According to DFT (PBE), neutral Al on the Cu site in Al7Cu (R-3m) (32-atom host supercell, Al-rich regime) has a formation energy of 0.04 eV.

According to DFT (PBE), W (Im-3m) has a cell volume per atom of 16.1 Å3/atom. Measurements on it find a volume of 15.85 Å³/atom (298 K, diffraction).

At the PBE+D3 level, ordered In0.2Ga0.4Al0.4As (Cm) shows a directionally averaged hole effective mass (harmonic mean) of 0.094 m_0.

According to DFT-LDA, the (11-20) surface of ScBC (P63/mmc) (7.3 Å film) has an E_vac − EF of 3.73 eV.

According to r2SCAN+SOC, a (010) slab of NbTi2HfN4 (C2/m) (7.6 Å thin film) (remark: doubtful: it includes the strain energy of another functional's geometry) has an E_surf of 2.88 J m-2.

According to HSE06@PBE, wurtzite SiGe (P63mc) has a computed minimum vertical band gap of 1.041 eV.

According to r2SCAN meta-GGA, In4P3As (Cm) has a me* of 0.06 m_0.

According to r2SCAN+rVV10, r-BN (R3m) has a heat of formation of -1.41 eV/atom. As measured, it has a formation enthalpy of -247.6 kJ/mol (r-BN (rhombohedral), 298 K, derived from measured w-BN to r-BN transformation enthalpy, transformation enthalpy calorimetry).